First-principles data

formula & space group & functional & result & lab value \\
\hline
AlBaS2F & P4/mmm & PBEsol & polycrystalline shear modulus in the Voigt-Reuss-Hill approximation 56.52 GPa; Hill Young's modulus E_H 138.0 GPa; elastic constant C11 149.9 GPa; elastic constant C12 48.76 GPa; elastic constant C13 52.93 GPa; elastic constant C33 132.1 GPa & - \\
stannic oxide & Pbca & rigid-ion Morse (force field) & polycrystalline shear modulus in the Voigt-Reuss-Hill approximation 95.16 GPa; Hill Young's modulus E_H 244.5 GPa; Hill-averaged Poisson ratio 0.285; isotropic aggregate V_P 6.866 km s⁻¹; S-wave velocity of the polycrystalline material 3.766 km s⁻¹; Debye temperature from elastic wave velocities 539.6 K & SnO2 (P42/mnm): Young's modulus = 230 GPa (typical, dense ceramic), Poisson's ratio = 0.29 (298 K), longitudinal speed of sound = 7.05 km/s, transverse speed of sound = 3.809 km/s (single crystal, Voigt-Reuss-Hill average of ultrasonic elastic constants); SnO2 (cassiterite (rutile structure), P42/mnm): shear modulus = 101.8 GPa (298 K, isotropic average); SnO2 (rutile, P42/mnm): Debye temperature = 554.8 K (298 K, from elastic constants, Hill average of measured single-crystal constants) \\
InGaCu2O4 & P-3m1 & PBEsol & polycrystalline shear modulus in the Voigt-Reuss-Hill approximation 43.63 GPa; Hill Young's modulus E_H 119.0 GPa; elastic constant C11 188.3 GPa; elastic constant C12 86.35 GPa; elastic constant C13 110.8 GPa & - \\
In2Au & Fm-3m & PET-OMat-S (machine-learned potential) & polycrystalline shear modulus in the Voigt-Reuss-Hill approximation 23.04 GPa; Hill Young's modulus E_H 59.79 GPa; elastic constant C11 74.91 GPa; elastic constant C12 36.34 GPa; elastic constant C44 25.95 GPa; Hill-averaged Poisson ratio 0.297 & - \\
In2Ag2SeTe3 & C2 & PET-MAD-S 1.6+D3(BJ) (machine-learned potential) & polycrystalline shear modulus in the Voigt-Reuss-Hill approximation 11.44 GPa; Hill Young's modulus E_H 31.56 GPa & - \\
C40 chromium disilicide & - & PBE & polycrystalline shear modulus in the Voigt-Reuss-Hill approximation 157.0 GPa; Hill Young's modulus E_H 371.8 GPa; elastic constant C11 403.3 GPa; elastic constant C12 66.02 GPa; elastic constant C13 105.1 GPa & shear modulus = 153.3 GPa (single crystal), Young's modulus = 354.6 GPa (single crystal), C11 = 372.2 GPa (single crystal), C12 = 45.3 GPa (single crystal), C13 = 82.6 GPa (single crystal) \\
ordered CoGe0.25Si0.75 & P21 & PET-OMat-S (machine-learned potential) & polycrystalline shear modulus in the Voigt-Reuss-Hill approximation 102.0 GPa; Hill Young's modulus E_H 260.8 GPa; Hill-averaged Poisson ratio 0.278; isotropic aggregate V_P 6.773 km s⁻¹; S-wave velocity of the polycrystalline material 3.754 km s⁻¹; Debye temperature from elastic wave velocities 555.5 K & - \\
TiHf2C2N & I4mm & PET-MAD-S 1.6 (machine-learned potential) & polycrystalline shear modulus in the Voigt-Reuss-Hill approximation 173.9 GPa; Hill Young's modulus E_H 412.6 GPa; elastic constant C11 452.5 GPa; elastic constant C12 150.0 GPa; elastic constant C13 70.85 GPa; elastic constant C33 487.4 GPa & - \\
Zr2GeO6 & P-3m1 & SevenNet-l3i5+D3(BJ) (machine-learned potential) & polycrystalline shear modulus in the Voigt-Reuss-Hill approximation 65.52 GPa; Hill Young's modulus E_H 180.1 GPa; elastic constant C11 314.3 GPa; elastic constant C12 191.8 GPa; elastic constant C13 210.8 GPa; elastic constant C33 296.8 GPa & - \\
titania & P3221 & PBEsol & polycrystalline shear modulus in the Voigt-Reuss-Hill approximation 13.03 GPa; Hill Young's modulus E_H 34.86 GPa; energy per atom referenced to the C2/c structure -0.81 meV/atom; Hill-averaged Poisson ratio 0.337; isotropic aggregate V_P 4.855 km s⁻¹ & TiO2 (phase not stated): shear modulus = 112 GPa, Young's modulus = 289.4 GPa (single crystal); TiO2 (rutile, P42/mnm): Poisson's ratio = 0.278 (single crystal, 298 K, Hill average from single-crystal constants, ultrasonic pulse), longitudinal speed of sound = 9.21 km/s (isotropic polycrystalline average) \\
Al8CoLu2 & P4/mmm & PET-OMat-S (machine-learned potential) & polycrystalline shear modulus in the Voigt-Reuss-Hill approximation 66.50 GPa; Hill Young's modulus E_H 159.4 GPa; elastic constant C11 180.1 GPa; elastic constant C12 40.84 GPa; elastic constant C13 42.43 GPa; elastic constant C33 181.5 GPa & - \\
TiCrN2 & P4/mmm & MACE-MPA-0 (machine-learned potential) & polycrystalline shear modulus in the Voigt-Reuss-Hill approximation 87.05 GPa; Hill Young's modulus E_H 229.4 GPa; elastic constant C11 298.7 GPa; elastic constant C12 174.0 GPa; elastic constant C13 123.8 GPa; elastic constant C33 460.2 GPa & - \\